Calculated properties

* 1T-HfSe₂ (P-3m1, No. 164), -0.8% isotropic strain within the (0001) plane: GW (G0W0 from PBE) calculated direct gap Eg,dir 2.042 eV; vs observed: unstrained HfSe2 (1T, P-3m1): smallest direct gap = 2.02 eV (reflectivity)
* CoRuTaTi (P4mm, No. 99): LDA electronic density of states near the Fermi level (within about 0.2 eV) 1.104 states/eV per atom, Fermi velocity averaged over the Fermi surface 3.024 10⁵ m/s, largest local magnetic moment (spin contribution) 0.000 μB
* CoRu₂ (Fm-3m, No. 225): PBEsol ΔHf 0.77 eV atom⁻¹
* In4PAs2Sb (R3m): SevenNet-l3i5 (machine-learned potential) volume per atom 30.6 Å3/atom
* AlAs₄Ga₃ (P-4m2, No. 115): PBEsol minimum optical phonon frequency ω_min at the Γ point (imaginary modes negative) 67.69 cm⁻¹
* ZnAl2O4 spinel (Fd-3m), -2.4% biaxial strain in the (001) plane: rSCAN (remark: doubtful) directionally averaged hole effective mass (harmonic mean) 1.010 m0
* GaIn₃Te₄, ultrathin sheet, isotropic in-plane strain of +3%: PBEsol+D3 CBM depth below vacuum 4.57 eV
* As₈Ge₃Sn₃ (R3, No. 146), -3% [0001] uniaxial strain, lateral dimensions fixed: r2SCAN total energy per atom referenced to zero strain 7.329 meV/atom, applied uniaxial stress (σ > 0 for tension) -3.118 GPa
* B₄CoCrNi₂ (Pm, No. 6), +1.5% isotropic strain within the (001) plane: MACE-MPA-0 (machine-learned potential) total energy per atom referenced to zero strain 4.098 meV/atom, mean in-plane stress σ∥ (positive = tensile) 5.368 GPa
* NiPdPtRu (Pmmm, No. 47): PBE electronic density of states near the Fermi level (within about 0.2 eV) 1.500 states/eV per atom, Fermi velocity averaged over the Fermi surface 3.039 10⁵ m/s
* NbPdYZn (Pm, No. 6), with the lattice vectors of YNbNiZn: revPBE electronic density of states near the Fermi level (within about 0.2 eV) 0.937 states/eV per atom, Fermi velocity averaged over the Fermi surface 1.901 10⁵ m/s
* Ga2AlN2P (P3m1), +1.5% biaxial strain in the (0001) plane, other dimensions held: PBE electronic density of states near the Fermi level (within about 0.4 eV) 0.062 states/eV per atom, total energy per atom referenced to zero strain 5.631 meV/atom, mean in-plane stress σ∥ (positive = tensile) 4.141 GPa